First-principles data

CaFeSb₂ (P4/nmm) by r2SCAN meta-GGA -> net spin moment 0.00 μB per atom
Ti₅Co₄Al (P4/mmm) by mBEEF (remark: doubtful) -> net spin moment 0.41 μB per atom
Co₂AgCu (Pmma) by DFT (PBEsol) -> net spin moment 0.77 μB per atom
CaFeTeO₆ (P312), parallel spin alignment by DFT (PBEsol) -> net spin moment 0.22 μB per atom
CuFeSb (P4/nmm) by LDA+SOC -> net spin moment 0.64 μB per atom; vs lab value: saturation moment per atom 0.5667 μB (polycrystal, 2 K, SQUID magnetometry)
MnNb2O6 (P42/mnm) by HSE12 -> net spin moment 0.56 μB per atom
Ag₂Sb₂MnSe₆ (C2/m) by LDA+SOC -> net spin moment 0.33 μB per atom
FePt₂Ni (P4/mmm), under biaxial strain of -0.75% in the (001) plane by HSE06 hybrid DFT -> net spin moment 1.40 μB per atom
FeRhPdGa (F4̄3m) by revTPSS -> net spin moment 0.86 μB per atom
Hf₃Co₄Ga (P4/mmm) by BLYP -> net spin moment 0.20 μB per atom
Sr₂OsRhO₆ (R3̄) by mBEEF -> net spin moment 0.30 μB per atom
KFeSe₂ (C2/c), under biaxial strain of +0.75% in the (001) plane by DFT (PBEsol) -> net spin moment 0.00 μB per atom